formula; symmetry; case; method; remark; result; observed
SrAu5; P6/mmm; -; PBEsol; -; "density 14.37 g/cm³; mean distance to the nearest neighbour 2.869 Å; lattice constant a 5.587 Å; lattice constant c 4.585 Å; mean distance from the Sr site to its 18 nearest neighbours 3.484 Å"; a = 5.627, c = 4.616 Å (diffraction)
ordered AlP0.25As0.75; Pmm2, no. 25; +2% biaxial strain parallel to (001); HSE06@PBE; -; calculated band gap 1.9 eV; -
ordered Ge0.5Sn0.5O2; P321, no. 150; -; rev-vdW-DF2; doubtful: it includes the strain energy of another functional's geometry; energy of formation -1.4 eV per atom; -
ordered SnCdSe1.5Te0.5; Pmmm, no. 47; (001) in-plane biaxial strain of +2.25%, no out-of-plane cell relaxation; LDA; -; density of states within about 0.2 eV of the Fermi level 0.200 states/eV per atom; -
Se2Te2TiW; P3m1, no. 156; -; LDA; doubtful: it includes the strain energy of another functional's geometry; energy of formation -0.5 eV per atom; -
Ag2CoO4Sn; C2/m, no. 12; opposite spins on successive (110) layers; PBE; -; volume 14 Å³ per atom; -
K2AgInF6; Fm-3m; -; HSE06@PBE; -; calculated smallest direct gap 3.398 eV; -
CuNi; Pm-3m, no. 221; -; LAK; doubtful; "density of states within about 0.2 eV of the Fermi level 0.838 states/eV per atom; spin polarisation near the Fermi level -68.51 %"; -
ZrNb3Si4; Pm; -; optB86b-vdW; doubtful: it includes the strain energy of another functional's geometry; energy of formation -0.6 eV per atom; -
Ti2CN; P4/mmm; -; LDA (VWN); -; calculated band gap 0.0 eV; -
O4PTa; Cmmm, no. 65; [010] axis strained uniaxially by +1%; PET-OMAD-S (machine-learned potential); without LO-TO splitting; top optical phonon 756 cm⁻¹; -
Ca5CdO6; Cm, no. 8; [100] axis strained uniaxially by -0.75%; PET-OMAD-S (machine-learned potential); -; "energy relative to the unstrained cell 0.335 meV/atom; uniaxial stress, positive in tension -0.893 GPa"; -
ordered Zr0.5Ti0.5O2; Pmma, no. 51; -4.5% biaxial strain parallel to (001); PBEsol; -; "lowest optical phonon at the zone centre (negative if imaginary) -139.4 cm⁻¹; mean electronic relative permittivity 5.428; long-wavelength refractive index (mean over directions) 2.330"; Zr0.5Ti0.5O2 (Pbcn): refractive index 2.2 (film, at 500 nm)
Ge2BiSb3Te8; Pm; -; rev-vdW-DF2; -; "shortest distance from Te to its first shell of neighbours 2.851 Å; longest distance from Te to its first shell of neighbours 3.280 Å"; -
Hf3N8Sn3; R-3m, no. 166; -; PBE; -; calculated band gap 2.1 eV; -
beta-As2Mg3; P-3m1, no. 164; -; PET-MAD-S 1.6 (machine-learned potential); -; volume 21 Å³ per atom; As2Mg3 (Pn-3m): volume 22.70 Å³/atom (diffraction)